Crystal, Space group, System, Method, Remark, Direction-averaged hole mass mh (harmonic mean) [m₀], measured
LiAgAlInS4, "I-4, tetragonal", under +2.25% shear between [001] and [100], PBEsol, doubtful, 0.788, -
Cd2Mg8Se3STe6, Pm, -, r2SCAN, -, 0.400, -
ZrS3, "Cmcm, orthorhombic", under 3 GPa, optB86b-vdW, -, 1.591, "ZrS3 (P21/m) at ambient pressure: hole mass = 0.87 m_e (along b, nano-ARPES)"
GaBN2, "P-6m2, hexagonal", under 1 GPa, rev-vdW-DF2, doubtful, 0.514, -
C10H20MgO12, "P-1, triclinic", under 0.5 GPa, optB88-vdW, doubtful, 4.223, -
LiAgCrO4, "I-4, tetragonal", -, PBEsol, doubtful, 7.077, -
CsNaBr2, "P4/nmm, tetragonal", ε_biax = -1.5% in the (001) plane, optB88-vdW, -, 1.248, -
C5N4, "R3c, rhombohedral", -, HSE06+D3, doubtful, 3.687, -